We ran HSE06 hybrid DFT on Al5AuMoTa (Pmm2, orthorhombic) and found that its average volume per atom is 16 Å³ per atom.
We ran HSE06 hybrid DFT on a sheet of CrBiS4 and found that its magnetization M is 0.4 μB/atom.
When Nb2TiZr3Ge4 (Amm2, orthorhombic) is calculated with PET-MAD-S 1.6 (machine-learned potential) (remark: without LO-TO splitting), the ω_max(Γ) is 277 cm^-1.
When hcp rhodium (P6_3/mmc, hexagonal) is calculated with SCAN+rVV10, the average volume per atom is 14 Å³ per atom. In experiments on Rh (Fm-3m), the volume is 13.75 Å³/atom (diffraction).
We ran r2SCAN meta-GGA on platinum(II) oxide (Fm-3m, cubic) and found that its D_calc is 14.57 g/cc, its mean distance to the closest neighbouring atom is 2.291 angstrom, its cell parameter a is 4.582 angstrom and its shortest Pt nearest-neighbor distance is 2.291 angstrom. In experiments on PtO (tetragonal, P42/mmc), the density is 14.1 g/cm³ (298 K).
We ran DFT (PBEsol) on Ba9Ge4O (I4/m, tetragonal) (uniaxial strain ∥ [001]: +1%) and found that its ΔE vs. the undeformed cell is 0.470 meV per atom and its applied uniaxial stress (σ > 0 for tension) is 0.448 GPa.
We ran AM05+U on half-Heusler NiScSb (F-43m, cubic) and found that its bulk modulus B is 115 GPa.
When Al2K2Se3S (Pm, monoclinic) is calculated with DFT (PBEsol), the extinction coefficient κ (λ = 193 nm) is 1.867.
When lanthanum zirconate (Fd-3m, cubic) (ε_biax = +2.4% in the (111) plane, all other strains zero) is calculated with r2SCAN meta-GGA, the ΔE vs. the undeformed cell is 19.43 meV per atom and the mean in-plane stress σ∥ (positive = tensile) is 8.511 GPa.
When CsHSe (P2_1/m, monoclinic) is calculated with DFT (PBEsol), the average volume per atom is 32 Å³ per atom.
We ran MS-PBEl on FeCuLuBaO5 (P4mm, tetragonal) (remark: not the ground state) and found that its magnetization M is 0.5 μB/atom.
We ran HSE06 hybrid DFT on Ga4In3SbAs6 (Cm, monoclinic) (-1% (001) biaxial strain) and found that its calculated minimum direct energy gap is 0.349 eV.
When ZrSiC2 (R3m, rhombohedral) is calculated with SevenNet-0 (machine-learned potential), the lowest zone-center optical phonon frequency (negative if imaginary) is 32.47 cm^-1.
When half-Heusler NiYSb (-0.8% (001) biaxial strain) is calculated with DFT (PBEsol) (remark: doubtful), the mean in-plane stress σ∥ (positive = tensile) is -2.011 GPa.
When LuRbO2 (R-3m, rhombohedral) (same cell size and shape as RbScO2) is calculated with DFT (PBEsol), the εs is 13.
When HgPbS2 (Amm2, orthorhombic) (under an applied pressure of 4 GPa) is calculated with rev-vdW-DF2, the electronic DOS in a window of about ±0.2 eV centered on the Fermi energy is 0.242 states/eV per atom and the average Fermi velocity is 4.909 10⁵ m/s.
When W2Mo2S7Te (P3m1, trigonal) (uniaxially strained by +1.6% along [11-20], zero transverse strain) is calculated with r2SCAN+D3(BJ) (remark: doubtful: the gap is so narrow that the bands may be inverted), the directional harmonic mean hole mass ⟨1/mh*⟩⁻¹ is 1.071 mₑ.
We ran HSE06 hybrid DFT on AgCoTi6 (I4/mmm, tetragonal) and found that its electronic DOS in a window of about ±0.2 eV centered on the Fermi energy is 0.756 states/eV per atom.
When PdRuHf2P2 (P-4m2, tetragonal) is calculated with RPA@r2SCAN, the heat of formation is -0.8 eV atom⁻¹.
We ran r2SCAN+D3(BJ) on C4H8N2O2Se (P-1, triclinic) (uniaxial strain ∥ [010]: +1.5%) (remark: doubtful) and found that its effective mass of electrons is 3.80 mₑ.
When YNi2Ge2 (P4/nmm) is calculated with PET-OMat-S (machine-learned potential), the heat of formation is -0.7 eV atom⁻¹.
We ran PET-MAD-S 1.6 (machine-learned potential) on Ag5Pt3 (R-3m, rhombohedral) and found that its heat of formation is 0.0 eV atom⁻¹.
We ran MS0 on AuLuTe2 (R-3m, rhombohedral) and found that its electronic DOS in a window of about ±0.2 eV centered on the Fermi energy is 0.141 states/eV per atom.
When KHCl2 (P2_1/m, monoclinic) (same cell size and shape as TlHCl2) is calculated with DD-RSH-CAM, the calculated minimum direct energy gap is 9.061 eV.
When Mg3IrTa4 (Pmmm, orthorhombic) is calculated with r2SCAN+rVV10, the electronic DOS in a window of about ±0.2 eV centered on the Fermi energy is 0.718 states/eV per atom.
We ran r2SCAN+D3(BJ) on AgPtBr6 (C2/m, monoclinic) and found that its D_calc is 5.611 g/cc, its mean distance to the closest neighbouring atom is 2.507 angstrom, its cell parameter a is 6.568 angstrom, its lattice parameter b is 10.78 angstrom, its lattice constant c is 6.742 angstrom and its conventional unit cell angle β is 104.0 °.
We ran r2SCAN meta-GGA on Cd2HgS2Te (Cm) and found that its average volume per atom is 29 Å³ per atom.
We ran DFT (PBEsol) on Sr5CaCd4 (P4/mmm) and found that its calculated Eg is 0.0 eV.
When Cu3Mn3Se8 (R-3m, rhombohedral) (parallel spin alignment) is calculated with WC, the maximum local spin moment is 3.149 Bohr magnetons.
We ran PET-OMat-S (machine-learned potential) on HgNi6Mn (P-6m2, hexagonal) and found that its average volume per atom is 12 Å³ per atom.
When C14H24N2NiO15P4 (C2/c, monoclinic) (under an applied pressure of 2 GPa) is calculated with mBEEF, the maximum local spin moment is 1.677 Bohr magnetons.
When NaP3O8 (C2/m, monoclinic) (uniaxial strain ∥ [001]: -2%) is calculated with DSH, the calculated Eg is 9.3 eV.